Simulation summary

r²SCAN+rVV10, against HSE06's band edges predicts that a H interstitial in BaSc$_{2}$Te$_{4}$ (space group #62) has an E$_{C}$ − E$_{D}$ of 0.50 eV, an acceptor ionization energy ΔE$_{A}$ from the valence band edge of 0.53 eV, a depth ΔE of the deepest defect level from the closer of E$_{c}$ and E$_{v}$ of 0.50 eV and a formation energy of H_i⁺ at the VBM of 1.37 eV.
DFT (r2SCAN) gives Pr$_{2}$CuGe$_{6}$ (space group #12) (remark: 4f moments left out) a net spin moment of 0.00 μ_B/atom.
DFT (r2SCAN) gives NaLa$_{7}$Ru$_{3}$Rh$_{4}$Si$_{5}$ (space group #44) an enthalpy of formation of -0.81 eV/atom.
DFT (r2SCAN) predicts that interstitial H in Lu2PtGe6 (space group Cmce) has a binding energy of a single interstitial H atom of -0.47 eV, a V(host + one H atom) − V(host) of 3.7 Å³ and a Δμ$_{tot}$ of the cell upon incorporation of a single H atom of 0.00 μB.
DFT (r2SCAN) gives ScCu$_{14}$Al (space group #123) an enthalpy of formation of -0.06 eV/atom.
r²SCAN+rVV10 predicts that a P$_{4}$O$_{6}$(102) slab (space group #11) has a surface energy of 0.11 J/m2.
DFT (r2SCAN) predicts that beta-Mg$_{3}$As$_{2}$ has a calculated band-gap energy of 1.42 eV. As measured, Mg3As2 (cubic, Ia-3) has a band gap of 2.6 eV.
DFT (r2SCAN) gives Ba$_{3}$Ir$_{4}$Zn$_{4}$ (space group #217) a cell volume per atom of 22.4 A^3/atom.
hybrid DFT (HSE06) gives GaAlO3 (space group Pna21) a calculated direct band gap of 5.51 eV and a calculated E$_{g}$ (with SOC) of 5.46 eV. Experiment gives GaAlO3 (alloy, R-3c) a band gap of 6.45 eV (film, XPS energy-loss onset).
the study of a defect (r²SCAN+rVV10, against HSE06's band edges) gives interstitial H in CuBS2 (space group P41212) a formation energy of H_i⁺ at the VBM of 1.00 eV and an energy of formation of the defect with the Fermi energy at the gap centre, in the growth limit that favours it of 0.84 eV.
r²SCAN+U+rVV10 predicts that CuSiO$_{3}$ (space group #189) has a cell volume per atom of 12.7 A^3/atom. In experiments on CuSiO3 (R-3), the volume is 15.50 Å³/atom (diffraction).
DFT (r2SCAN) gives Y$_{3}$Sb (space group #86) (remark: the magnetic order is undecided) a net spin moment of 0.00 μ_B/atom.
DFT (r2SCAN) gives Pt2CuSi (space group Pnma) a crystallographic density D$_{x}$ of 14.07 g/cm3, a signed distance to the hull of all other phases (positive above) of 111 meV per atom, a cohesive energy per atom of 5.43 eV/atom and an electronic DOS g(E$_{F}$) of 0.31 per eV per atom.
DFT (r2SCAN) gives BeGeO$_{3}$ (space group #185) a bulk modulus K of 193 GPa.
DFT (r2SCAN) gives ScNb11N20 (space group Pm) a cell volume per atom of 13.0 A^3/atom.
DFT (r2SCAN) gives ordered PtGe$_{0.5}$Si$_{0.5}$ (space group #31) an E$_{ad}$ of H using r²SCAN of -0.78 eV.
DFT (r2SCAN) gives Mg$_{5}$Pd$_{4}$Sb$_{4}$ (space group #215) a cell volume per atom of 20.2 A^3/atom.
r²SCAN+rVV10 gives NaCr₄Tc(CO)₂₀(C₂HNF₂)₃(CN)F₂ (space group P1, no. 1) an enthalpy of formation of -0.72 eV/atom.
DFT (r2SCAN) predicts that NbPt3 (space group Pmmn) has a crystallographic density D$_{x}$ of 18.00 g/cm3, a signed distance to the hull of all other phases (positive above) of -77 meV per atom, a cohesive energy per atom of 6.59 eV/atom and an electronic DOS g(E$_{F}$) of 0.56 per eV per atom.
DFT (PBEsol) gives CaAgP (space group P63/mmc) an enthalpy of formation of -0.78 eV/atom.
r²SCAN+rVV10 predicts that Na$_{2}$GeSe$_{3}$ (space group #14) has a crystallographic density D$_{x}$ of 3.80 g/cm3, a signed distance to the hull of all other phases (positive above) of -7 meV per atom and a cohesive energy per atom of 3.30 eV/atom. Experiment gives Na2GeSe3 (monoclinic, second modification) a density of 3.76 g/cm³ (experimental density).
hybrid DFT (HSE06) gives Ca$_{2}$PI (space group #166) a calculated band-gap energy of 2.42 eV.
hybrid DFT (HSE06) gives spinel Cd$_{2}$SiO$_{4}$ a cell volume per atom of 11.7 A^3/atom.
hybrid DFT (HSE06) gives Cs$_{12}$(HF)(SH)$_{6}$(SeH)$_{4}$Te (space group #6) a calculated band-gap energy of 3.38 eV.
DFT (r2SCAN) predicts that Al$_{35}$SbB$_{12}$N$_{48}$ (space group #1) has a crystallographic density D$_{x}$ of 3.32 g/cm3.
r²SCAN+U predicts that a neutral O vacancy defect in KFeGe$_{3}$O$_{8}$ (space group #2) (O-rich) has a formation energy of 3.38 eV.
hybrid DFT (HSE06) gives Bi$_{2}$Zr$_{5}$O$_{13}$ (space group #2) a calculated band-gap energy of 4.40 eV.
DFT (r2SCAN) predicts that NaSrCaSiO$_{4}$F (space group #69) has a cell volume per atom of 12.2 A^3/atom.
DD-r²SCANH with spin-orbit coupling predicts that olivine-type NaLuSiO$_{4}$ has a calculated band-gap energy of 8.00 eV.
DFT (r2SCAN) gives LiNiSn (space group #11) an enthalpy of formation of -0.28 eV/atom.
DFT (PBEsol) predicts that the (210) surface of BaCuSi (space group P213) has a surface energy of 0.83 J/m2.
DFT (r2SCAN) predicts that NaCaBiWO$_{6}$ (space group #146) has a bulk modulus K of 97 GPa.